First-principles data

| compound | symmetry | case | theory | remark | volume [Å³ per atom] | observed |
|---|---|---|---|---|---|---|
| rhombohedral ordered MgS0.8Te0.2 | R3m | - | PET-OMAD-S+D3(BJ) (machine-learned potential) | - | 23.7 | - |
| orthorhombic AsClCuIn | I212121 | under biaxial strain of +3.6% in the (001) plane | PET-MAD-S 1.6 (machine-learned potential) | - | 24.7 | - |
| tetragonal Ga2S2Te | I41md | at p = 1 GPa | DFT (PBEsol) | - | 24.6 | - |
| Co4GeSi3 | R3 | -1.5% biaxial strain in the (0001) plane | DFT (PBE) | - | 11.1 | - |
| monoclinic GeO8Si2Zr | C2/m | - | PET-OMAD-S (machine-learned potential) | - | 9.4 | - |
| hcp Y | P63/mmc | - | DFT-LDA | - | 29.9 | volume 33.79 Å³/atom (diffraction) |
| Pb2ZrTiO6 | Pmm2 | -2% uniaxial strain along [001] | PET-OMat-S (machine-learned potential) | - | 14.2 | - |
| pyrite-type RuS2 | Pa-3 | started as pyrite | PBE+D3(BJ) | - | 14.6 | volume 14.72 Å³/atom (diffraction) |
| cubic Li2AgPb intermetallic | F-43m | - | PET-OMat-S (machine-learned potential) | - | 19.2 | volume 18.61 Å³/atom (diffraction) |
| orthorhombic NbCoNi2Al2 intermetallic | Amm2 | - | MACE-MPA-0 (machine-learned potential) | doubtful: it relaxed to a cell whose proportions differ from the given one's by over 8% | 13.0 | - |
| hexagonal indium gallium aluminum oxide (In2GaAlO6) | P-6m2 | - | DFT-LDA | - | 11.0 | - |
| trigonal GeSi5 | P3m1 | - | PET-OMAD-S (machine-learned potential) | - | 20.4 | - |
| β-Li3PO4 | Pmn21 | - | BLYP | - | 10.3 | volume 9.72 Å³/atom (diffraction) |
| trigonal Se2Te4Ti3 | P3m1 | +4.5% axial strain in the [11-20] direction | PBE+D3(BJ) | - | 24.2 | - |
| LuTiSeO6 | P312 | - | DFT (PBE) | - | 11.8 | - |
| KH2N | P42/ncm | - | optB88-vdW | - | 12.4 | KH2N (P21/m): volume 13.86 Å³/atom (diffraction) |